According to r²SCAN, 2H-TaS2 [P63/mmc, No. 194] (remark: doubtful: it includes the strain energy of another functional's geometry) has a heat of formation of -1.19 eV atom⁻¹. Experimentally, it has a formation enthalpy of -354 kJ/mol (powder, Kubaschewski's thermochemical tables). At the PET-OMat-S (machine-learned potential) level, CdGa4Bi4Se [R3m] shows a V/N of 33.1 A^3/atom.